Calculated properties

Compound, Symmetry, System, Method, Remark, Result, expt.
tetragonal Fe1 S1, P4/nmm, -, DFT (PBE), -, electronic density of states near the Fermi level (within about 0.2 eV) 0.529 states/eV per atom; Fermi velocity averaged over the Fermi surface 3.139 10⁵ m/s, -
Mo3ReTe8, Pmm2, "neutral Mo-on-Te antisite (site 4 of 4), 24-atom cell, from the pure elements", r²SCAN+rVV10, -, defect formation energy 4.39 eV, -
rock-salt AgCl, Fm-3m, "(001) surface, 14.0 Å film", DFT (r2SCAN), -, ionisation energy 5.72 eV, AgCl (Fm-3m): ionisation energy 7.55 eV (UPS)
C1 Nb2 S2, -, "P at the S position (P_S) in a sheet, 12.5% P-doped", DFT (PBEsol), doubtful, electron work function 5.87 eV, -
monoclinic Hf1 S4 Ti1, P2/m, "two-dimensional structure, 1 ML", PBE+D3(BJ), -, ΔEf -1.45 eV atom⁻¹, -
monoclinic Mg1 O6 V2, C2/m, -, DFT (PBEsol), -, cell volume per atom 13.2 Å3/atom, volume 11.28 Å³/atom (diffraction)
monoclinic Al1 Ga2 In1 P4, Pm, -, GFN1-xTB (tight binding), -, cell volume per atom 22.9 Å3/atom, -
Cu2 In1 La1, -, "slab model of the (110) surface, thickness ≈ 7 Å, Pd substituted for the outermost In", DFT (r2SCAN), -, computed energy band gap 0.00 eV, -
orthorhombic Mg1 O4 Si1 Zn1, Imma, "neutral Si vacancy defect (v_Si), 28-atom simulation cell", HSE06+D3(BJ), -, computed largest eigenvalue gap in the neighborhood of the Fermi level 2.494 eV; computed HOMO-LUMO energy gap ΔEHL 0.000 eV; total spin magnetic moment of the cell 4 μ_B; largest on-site spin moment 0.434 μ_B, -
(11-20)-oriented rhombohedral Al2 As1 P1 surface, R3m, 7.9 Å slab, hybrid DFT (HSE06), -, ionisation energy 6.02 eV, -
trigonal Al1 N3 Sc1 Y1, P3m1, -, PET-OMat-S (machine-learned potential), -, ΔEf -1.52 eV atom⁻¹, -
monoclinic As1 Bi2 I4 S4 Sb1, Pm, -, PBE+D3, doubtful, harmonic average of the effective mass of holes over crystal directions 0.855 m₀, -
(010)-oriented columbite TiO2 surface, -, 8.2 Å slab, Buckingham (force field), -, surface energy γ 1.84 J/m2, "TiO2 (rutile, P42/mnm): mean surface energy 2.2 J/m² (calorimetry)"
rhombohedral F3 Rh1, R-3c, "neutral F vacancy defect (v_F), 32-atom simulation cell", DFT (PBE), -, average nearest-neighbor outward relaxation at the defect site -0.035 Å; maximum atomic displacement in the host lattice 0.083 Å, -
MoSiC2, P63mc, -, DFT (PBE), -, electronic density of states near the Fermi level (within about 0.4 eV) 0.433 states/eV per atom, -
Sc3Al2GaN6, C2/m, -, DFT (PBEsol), -, electron effective mass 0.23 m₀, -
rhombohedral Ge1 Mg4 O12 Si1 Ti2, R3, -, DFT (PBE), doubtful: the cell and its end members may not have kept one structure, mixing energy relative to Mg2TiGeO6 and Mg2TiSiO6 in the R3 structure 3.513 meV/atom, -
(11-20)-oriented hexagonal C2 Ga1 V1 surface, P63mc, 4.9 Å slab, DFT (LDA), -, ionisation energy 4.72 eV, -
MnP-type PdSi, Pnma, "(001) surface, 12.2 Å film", DFT (PBE), -, electronic density of states near the Fermi level (within about 0.2 eV) 0.397 states/eV per atom, -
CdMn2S4, Fd-3m, -, PW91, not the ground state, net magnetization 1.14 μB/atom, -
trigonal Al1 B2 N4 Sc1, P3m1, -, DFT (PBEsol), -, mean high-frequency relative permittivity 6.454, -
trigonal Ag2 Al1 Cu1, P3m1, -, DFT (PBE), doubtful, Fermi velocity averaged over the Fermi surface 9.529 10⁵ m/s, -
cubic Se3 Te1 Zn4, P-43m, "neutral Zn vacancy defect (v_Zn), 32-atom simulation cell", DFT (r2SCAN), -, average nearest-neighbor outward relaxation at the defect site -0.113 Å; maximum atomic displacement in the host lattice 0.231 Å, -
Ta3NbAsP3, Cm, -, DFT (PBE), -, ΔEf -0.86 eV atom⁻¹, -